AlO4ScZn (space group Imma)
functional: PET-OMat-S (machine-learned potential)
atomic volume: 11.0 Å³ per atom

BrF3Na4 (space group Pm-3m)
functional: PBEsol+D3(BJ)
remark: doubtful: the cell and its end members may not have kept one structure
mixing energy relative to NaF and NaBr in the Fm-3m structure: 217.5 meV per atom

Si2Sr (space group P6_3mc), keeping the BaSi2 lattice
functional: HISS+SOC
DOS near EF (about ±0.2 eV): 0.092 states/eV per atom

half-Heusler BiCoHf
functional: PBEsol
electron effective mass: 1.44 m₀

CsKP2Zn2 (space group P-3m1)
functional: PBEsol
calculated band gap: 0.55 eV

O8Sn3Ti (space group Immm)
functional: PBEsol
mean electronic dielectric constant ε∞: 5.222
static refractive index n(0) averaged over directions: 2.285

ilmenite-type MgO3Sn (space group R-3)
functional: LDA
atomic volume: 11.0 Å³ per atom

PbS2 (space group Pnnm)
functional: LC-ωPBE
calculated band gap: 5.49 eV

NaCaAt3 (space group P63/mmc), at 3 GPa
functional: r2SCAN
calculated band gap: 2.07 eV

Al5P4Sb (space group Cm)
functional: TASK
remark: doubtful
electron effective mass: 0.32 m₀

O2Te (space group Fdd2), pressure: 5 GPa
functional: PBEsol
remark: doubtful: it relaxed to a cell whose proportions differ from the given one's by over 8%; without LO-TO splitting
ω_max(Γ): 697 cm-1
experiment: O2Te (P43212) at ambient pressure: highest zone-centre phonon 786 cm⁻¹ (single crystal, 85 K, Raman scattering)

Cu2Ir2Mo3W (space group C222)
functional: r2SCAN
DOS near EF (about ±0.4 eV): 0.913 states/eV per atom
maximum zone-centre vibrational frequency of the computational cell: 229.7 cm-1
mixing energy relative to W2IrCu and Mo2IrCu in the I4/mmm structure: -2.705 meV per atom

YNiAuZn (space group R3m), +2.25% biaxial strain in the (0001) plane
functional: r2SCAN
atomic volume: 18.6 Å³ per atom

ordered Si0.5Sn0.5 (space group R-3m), under uniaxial strain of -0.5% in the [0001] direction
functional: r2SCAN
DOS near EF (about ±0.2 eV): 0.182 states/eV per atom
⟨vF⟩: 4.484 10⁵ m/s

CrB-type BNb (space group Cmcm), biaxial ε∥ = +1.6%, (001) plane
functional: HSE06
DOS near EF (about ±0.2 eV): 0.214 states/eV per atom
⟨vF⟩: 6.414 10⁵ m/s
strain energy: 10.78 meV per atom
average of the two in-plane principal stresses (tension taken as positive): 9.201 GPa

wurtzite Si0.5Ge0.5
functional: r2SCAN
density: 3.929 g cm⁻³
average nearest-neighbor distance: 2.396 angstrom
lattice constant a: 3.903 angstrom
c: 6.452 angstrom
minimum nearest-neighbour distance for Si: 2.396 angstrom